compound	space group	system	observed	functional	remark	result
Zr₂VWCo₂Si₄	C222	-	-	r²SCAN	-	density 7.180 g/cm³; mean distance to the nearest neighbour 2.464 Å; lattice constant a 5.303 Å; lattice constant b 10.65 Å; lattice constant c 5.304 Å; mean distance from W to its 8 nearest neighbours 2.538 Å
MoPd₃Zn₂	P4/mmm	-	-	r²SCAN	-	density 10.61 g/cm³; mean distance to the nearest neighbour 2.665 Å; lattice constant a 2.798 Å; lattice constant c 10.92 Å; mean distance from the Mo site to its 12 nearest neighbours 2.787 Å
half-Heusler TiFeTe	-	-	-	HSE06	-	calculated smallest direct gap 2.648 eV
Fr2MoOI5	I4mm	-1.5% uniaxial strain along [110]	-	HSE06	not the ground state	mean transverse strain 0.597 %
Cd₄Hg₂Se₂Te₃S	C2	-	-	Stillinger-Weber (force field)	-	bulk modulus 49 GPa
Hf₃Si₄C₇	R3m	using the Ti₃Si₄C₇ cell parameters	-	r²SCAN	without LO-TO splitting	highest zone-center phonon frequency 974 cm-1
ScCuGa2	R-3m	-	-	PET-MAD-S 1.6 (machine-learned potential)	-	shear modulus (Hill average) 52.01 GPa; Young's modulus (Hill average) 130.3 GPa; elastic constant C11 184.4 GPa; elastic constant C12 62.84 GPa; elastic constant C13 43.52 GPa; elastic constant C33 136.0 GPa
NiSe	R3̄m	-	NiSe (P63/mmc): volume = 15.55 Å³/atom (diffraction)	r2SCAN+rVV10	-	volume 17.7 Å³/atom